Simulation summary

Mg3Zn3W2N8 (Pm), -1.5% biaxial strain in the (001) plane by HSE06@PBE → calculated direct band gap 4.537 eV
orthorhombic Ba₃O₈SrZr₂ (Amm2, no. 38), [001] axis strained uniaxially by +1.5% by HSE06@PBE → calculated direct band gap 5.128 eV
Sr2CaF6 (Immm), at 15 GPa by GGA-PBE → calculated direct band gap 8.013 eV
ScAlN2 (R3m), at 1.5 GPa by GGA-PBE → calculated direct band gap 3.197 eV
bismuthinite (bismuth(III) sulfide) by HSE → calculated direct band gap 2.061 eV [measured: Bi2S3 (Pnma): smallest direct gap 1.7 eV (electrodeposited film)]
LaGaO3 (Pm-3m), at 2 GPa by GW (G0W0 from PBE) → calculated direct band gap 4.789 eV [measured: LaGaO3 (orthorhombic perovskite, Pnma) at ambient pressure: band gap 4.4 eV]
tetragonal YTaO₄ (yttrium tantalate) (P-4m2, no. 115) by GW (G0W0 from PBE) → calculated direct band gap 4.250 eV [measured: YTaO4 (C2/c): optical gap 5.0 eV (single crystal, absorption edge from Tauc plots of polarized transmittance)]
cubic NaRbSe (F-43m, no. 216) by GW (G0W0 from LDA) → calculated direct band gap 3.181 eV
tetragonal AIS by HSE → calculated direct band gap 1.367 eV [measured: band gap 1.9 eV (chalcopyrite, direct, at unspecified low temperature, electroreflectance)]
Sb₂SnTe₄, two-dimensional crystal by HSE03 → calculated direct band gap 0.985 eV
tetragonal Hf₂O₈TiZr (P-4m2, no. 115), at 1.5 gigapascals by PW91 → calculated direct band gap 2.303 eV
monoclinic Bi₂Sb₂Se₃Te₃ (Cm, no. 8), [010] axis strained uniaxially by -2% by LAK → calculated direct band gap 0.384 eV
SnGeO2 (P4/nmm), +1.6% biaxial strain in the (001) plane by HSE06@PBE → calculated direct band gap 2.604 eV
hexagonal B₂NP (P-6m2, no. 187) by r²SCAN → calculated direct band gap 0.659 eV
HgBr2 (P42/nmc) by HSE06@PBE → calculated direct band gap 2.355 eV [measured: HgBr2 (Cmc21): band gap 3.3 eV]
rhombohedral Ge₃Si (R-3m, no. 166) by HSEsol → calculated direct band gap 0.942 eV